1T-TaS2 (P-3m1), point defect Sc_Ta, dopant: Sc, 25% by r2SCAN+D3(BJ) → DOS near E_F (about ±0.4 eV) 0.310 states/eV per atom
C-type La2O3, neutral point defect v_La (site 2 of 2), lanthanum-rich, 40 atoms/cell by r²SCAN → energy of formation 14.01 eV
trigonal Si2SbAs3O14 (P3) by SCAN → calculated band gap E_g 3.14 eV
GeBi2Te4 (R3m) by DFT-LDA → enthalpy of formation -0.15 eV/atom [expt.: GeBi2Te4 (R-3m): formation enthalpy = -149.8 kJ/mol (powder, 298 K, EMF of concentration cells)]
monoclinic In2GaAl3P3As3(0 1 0) surface (Cm), t_film = 18.2 Å by HSE → E_vac − E_CBM 3.86 eV
Sr4HgCdGe2 (R-3m), neutral Sr vacancy (next to 1 Cd, 4 Ge and 3 Hg), 32-atom cell by GGA-PBEsol → calculated gap between the highest occupied and lowest unoccupied levels 0.000 eV
L12 TiNi3 (Pm-3m) by r²SCAN → a-axis length 3.574 Å, crystal density 8.145 g/cm3, nearest-neighbor distance averaged over all atoms 2.527 Å, min. internuclear distance 2.527 Å
VSnH (P-6m2) by MS2 → calculated band gap E_g 0.00 eV
K2HgO2 (I4/mmm) by GGA-PBEsol → volume 21.1 A^3/atom [expt.: volume = 21.42 Å³/atom (diffraction)]
Ba2LaSbO6 (R-3), F substituting for O, 1 in 24 by B3LYP (remark: doubtful) → net magnetic moment of the simulation cell (spin only) 1 Bohr magnetons
tetragonal Ge2SiN4 (I-42d), point defect S_N, 1 out of 16 by PBE+D3 → calculated widest DOS gap near the Fermi level E_F 1.240 eV, calculated gap between the highest occupied and lowest unoccupied levels 0.000 eV
HfS3 (P21/m), sheet, 2 layers by PBE0@PBE → calculated min. direct gap 2.742 eV [expt.: HfS3 (monoclinic ZrSe3-type, P21/m): smallest direct gap = 2.3 eV (nanostructure, UV-vis-NIR absorption)]
trigonal Ga2TeSe (P3m1) by DFT-LDA (remark: doubtful: the gap is so narrow that the bands may be inverted) → hole eff. mass (directional harmonic avg.) 0.155 m₀
ZrTiO4 (P2/c), (001) surface, 5.1 Å film by r²SCAN → calculated band gap E_g 3.48 eV [expt.: bulk ZrTiO4 (alloy, Pbcn): band gap = 3.65 eV (diffuse reflectance at room temperature)]
cubic Sr4Zr3TiO12 (Im-3m) by rigid-ion Morse (force field) → volume 13.8 A^3/atom
CaCl2-type CaBr2(0 0 1) surface, t_film = 8.6 Å by optB86b-vdW → IP 6.91 eV
Li2NbBiO6 (R-3), (11-20) surface, 10.5 Å film by HSE06@PBE → IP 8.39 eV
Ti4Ta2HfVSi8 (Cmmm) by vdW-DF → DOS near E_F (about ±0.4 eV) 0.600 states/eV per atom, mixing energy relative to Ti2TaVSi4 and Ti2TaHfSi4 in the Pmmm structure 3.501 meV atom⁻¹
trigonal MnZnSe2 (P-3m1) by GGA-PBEsol → volume 18.7 A^3/atom
α-LiAlO2 (R-3m), (11-20) surface, 5.6 Å film by GGA-PBEsol → nearest-neighbor distance averaged over all atoms 1.846 Å, extent of the slab's atomic coordinates along the surface normal 4.257 Å, min. internuclear distance 1.769 Å
L10 NiFe (P4/mmm) by MACE-MPA-0 (machine-learned potential) → volume 11.4 A^3/atom [expt.: volume = 11.49 Å³/atom (diffraction)]
L11 PtAg(11-20) surface (R-3m), t_film = 8.3 Å by EAM (force field) → specific surface energy 1.83 J m⁻²
orthorhombic TaWN2(1 0 0) surface (Pmn21), t_film = 6.1 Å by WC → work function Φ 3.93 eV
NbWS2Se2 (Cm), sheet, 2 layers by r2SCAN+rVV10 → work function Φ 5.87 eV
monoclinic In2Ga2SSe3 (Cm), sheet, 1-layer slab by r²SCAN → electron effective mass 0.18 m₀
α-quartz GeO2(0001) surface, t_film = 7.7 Å by HSE → E_vac − E_CBM 5.33 eV
alpha-quartz SiO2 (P3221), (0001) surface, 9.2 Å film by vdW-DF → E_vac − E_CBM 5.01 eV [expt.: SiO2 (phase not stated): electron affinity = 0.9 eV]
rhombohedral SnGeSeTe(0 1 0) surface (R3m), t_film = 6.3 Å by optB88-vdW → IP 4.73 eV
Ta3Ti (Cmmm), (010) surface, 9.3 Å film by EAM (force field) → specific surface energy 1.81 J m⁻²
tetragonal SrSnP (P4/nmm), neutral point defect v_P, 24-atom simulation cell by BLYP → DOS near E_F (about ±0.4 eV) 0.259 states/eV per atom
GeSSe, sheet, in-plane strain ε_xx = ε_yy = -1% by GGA-PBEsol → a-axis length 3.444 Å, thickness d from the bottommost to the topmost atom 2.938 Å
tetragonal Al8GeP7 (P-4m2), widely separated impurity pair by rVV10 (remark: doubtful: it includes the strain energy of another functional's geometry) → pair association energy (negative favors association) -0.216 eV